{"compound": "Pb₂AlTaO₆", "space_group": "P4/mmm, #123", "method": "r2SCANh", "calculated VBM–CBM gap [eV]": 2.6}
{"compound": "MgPt2In", "space_group": "Cmcm", "method": "DFT-HSE06", "calculated VBM–CBM gap [eV]": 0.0}
{"compound": "LaSbS₂F₂", "space_group": "Pmn2₁, #31", "system": "(001)-plane biaxial strain: +0.75%", "method": "DFT-r2SCAN", "calculated VBM–CBM gap [eV]": 2.1}
{"compound": "CaCu₂Al₃", "space_group": "P6/mmm, #191", "method": "DFT-PBEsol", "calculated VBM–CBM gap [eV]": 0.0}
{"compound": "Zr₂TiSSe₅", "space_group": "Cm, #8", "method": "HSE06+D3(BJ)", "calculated VBM–CBM gap [eV]": 0.4}
{"compound": "Cd₂Pb₂SeS₃", "space_group": "C2, #5", "method": "DFT-HSE06", "calculated VBM–CBM gap [eV]": 0.9}
{"compound": "Mg₂Zn₂SSe₃", "space_group": "R3m, #160", "method": "evGW0@r2SCAN", "calculated VBM–CBM gap [eV]": 3.3}
{"compound": "cubic Hf₃N₄", "method": "evGW0@r2SCAN", "calculated VBM–CBM gap [eV]": 1.5, "measured": "band gap 1.8 eV (at an unstated temperature, by x-ray absorption and emission)"}